## Mg5ZnSSe2Te3 (space group Pm)
PBEsol results
bulk elastic modulus: 43 GPa

## Rb2AuH5 (space group I4mm)
PBEsol results
mean atomic volume: 19.3 Å³/atom

## MnPd2PtO6 (space group Cmmm), biaxial ε∥ = -0.75%, (001) plane
MACE-MPA-0 (machine-learned potential) results
remark: without LO-TO splitting
maximum zone-center phonon frequency (no LO-TO splitting): 624 cm-1

## ordered W0.2Mo0.8C (space group P-6m2)
PBEsol results
bulk resistivity at room temperature: 8.4 μΩ·cm

## Na2MoO2Se2 (space group C2/c)
PBEsol results
bulk elastic modulus: 12 GPa

## CdSe (space group Fm-3m), +2% biaxial strain in the (001) plane
PBEsol results
ρλ perpendicular to the c-axis: 53.52 10⁻¹⁶ Ω m²
ρλ product along [001]: 33.72 10⁻¹⁶ Ω m²
strain energy: 6.873 meV atom⁻¹
mean in-plane normal stress in the tension-positive convention: 2.404 GPa

## CsAu (space group Fm-3m)
CHGNet 0.3.0 (machine-learned potential) results
mean atomic volume: 48.7 Å³/atom
experiment: CsAu (Pm-3m): volume = 38.71 Å³/atom (diffraction)

## ordered YSc0.5In0.5N2 (space group P4/mmm), (001) in-plane biaxial strain of -1.5%, no out-of-plane cell relaxation
BEEF-vdW results
lowest optical phonon frequency at Γ (imaginary shown as negative): -187.9 cm-1

## Ta2NbWGe2Si6 (space group I4mm)
SevenNet-0 (machine-learned potential) results
ΔEf: -0.31 eV/atom

## anhydrite (CaSO4) (space group Cmcm)
r2SCAN results
lowest optical phonon frequency at Γ (imaginary shown as negative): 60.79 cm-1
average lattice thermal conductivity at 300 K: 5.806 W/m·K
average κL at 300 K (isotopically pure): 5.856 W/m·K
experiment: thermal conductivity = 4.76 W/(m K) (anhydrite, polycrystal, 298 K, mineral aggregate, average over orientations)

## Y2TeH4 (space group R-3m)
PBEsol results
remark: doubtful
effective mass of electrons: 0.56 m_0

## ZnMoO4 (space group P21/c)
r2SCAN results
remark: doubtful: the cell may not be fully relaxed
mean atomic volume: 26.1 Å³/atom
experiment: ZnMoO4 (P-1): volume = 14.27 Å³/atom (diffraction)

## Hg3NBr3 (space group Pm)
PBEsol results
mean atomic volume: 26.4 Å³/atom

## Mn3FeNi2 (space group P4/mmm), biaxial ε∥ = -3%, (110) plane
SevenNet-l3i5 (machine-learned potential) results
remark: doubtful: it relaxed to a cell whose proportions differ from the given one's by over 8%; without LO-TO splitting
maximum zone-center phonon frequency (no LO-TO splitting): 275 cm-1

## VSe2 (space group P4_2/mnm)
LDA+U results
D(E) averaged from about 0.2 eV below to about 0.2 eV above EF: 0.516 states/eV per atom
spin polarization ratio near the Fermi energy: 66.85 %
largest local magnetic moment (spin contribution): 1.455 μB

## L12 TaRh3 (space group Pm-3m)
BEEF-vdW results
mean atomic volume: 14.9 Å³/atom
experiment: volume = 14.38 Å³/atom (diffraction)

## Ag2InSnSb2 (space group R3m), uniaxially strained by -2.25% along [0001], zero transverse strain
PET-OMat-S (machine-learned potential) results
remark: without LO-TO splitting
maximum zone-center phonon frequency (no LO-TO splitting): 130 cm-1

## Fr2AsOCl4F (space group I4mm)
PBEsol results
calculated band gap Eg: 1.81 eV

## KNO3 (space group R3m)
MACE-MPA-0 (machine-learned potential) results
mean atomic volume: 16.7 Å³/atom
experiment: volume = 15.04 Å³/atom (123 K, diffraction)

## PdAuSn (space group F-43m)
PBEsol results
lowest optical phonon frequency at Γ (imaginary shown as negative): 112.8 cm-1

## MgZr3Pt2AgAl2 (space group Amm2)
PBEsol results
remark: without LO-TO splitting
maximum zone-center phonon frequency (no LO-TO splitting): 316 cm-1

## ordered In0.2Al0.8Sb (space group Cm)
r2SCAN+SOC results
calculated band gap Eg: 1.18 eV

## SrNiAlGe2 (space group I4mm)
r2SCAN+rVV10 results
D(E) averaged from about 0.2 eV below to about 0.2 eV above EF: 0.320 states/eV per atom

## NaSrRhF6 (space group P312)
PET-MAD-S 1.6 (machine-learned potential) results
Hill shear modulus: 19.96 GPa
polycrystalline Young's modulus (Hill): 53.64 GPa
C11: 79.95 GPa
C12: 48.36 GPa
C13: 49.08 GPa
C33: 65.80 GPa